Calculated properties

AM05 predicts that cubic ordered Mg0.75Zn0.25Se (P-43m, #215) has a volume of 25.7 Å³/atom.

DFT (PBEsol) gives Cd3TeS2 (Cmc21) (+3.6% uniaxial strain along [100]) an energy relative to the unstrained cell of 4.659 meV/atom and a uniaxial stress, positive in tension of 1.552 GPa.

Experimentally, W (Im-3m) has a density of 19.3 g/cm³ (cubic) and a = 3.165 Å (cubic, 293 K, asymmetric X-ray film method). DFT (PBEsol) predicts that W (Im-3m) has a density of 19.43 g/cm³, a mean distance to the nearest neighbour of 2.733 Å, a lattice constant a of 3.156 Å and a mean distance from the W site to its 8 nearest neighbours of 2.733 Å.

DFT (r2SCAN) predicts that monoclinic CoPdNi2Si8 (Cm, #8) (+0.8% equibiaxial strain in (010)) has a density of states within about 0.4 eV of the Fermi level of 0.198 states/eV per atom, an energy relative to the unstrained cell of 1.467 meV/atom and a mean in-plane stress, positive in tension of 2.207 GPa.

As measured, unstrained SiO2 (P42/mnm) has an optical gap of 8.75 eV (single crystal, 290 K, optical absorption threshold). DFT (LDA) predicts that α-quartz SiO2 (P3_221, #154) (+3.6% equibiaxial strain in (0001)) has a calculated smallest direct gap of 5.736 eV.

DFT (PBE) gives ZrSiCSn (P3m1) (on the lattice of GeSiCSn) a mean distance to the nearest neighbour of 2.142 Å and a mean distance from the Zr site to its 3 nearest neighbours of 2.168 Å.

MS2 predicts that Pt2GeSi (P21/m) (+3% biaxial strain in the (010) plane, other dimensions held) has a calculated band gap of 0.00 eV.

DFT (PBEsol) predicts that a two-dimensional crystal of CoBr2 has a work function of 5.69 eV.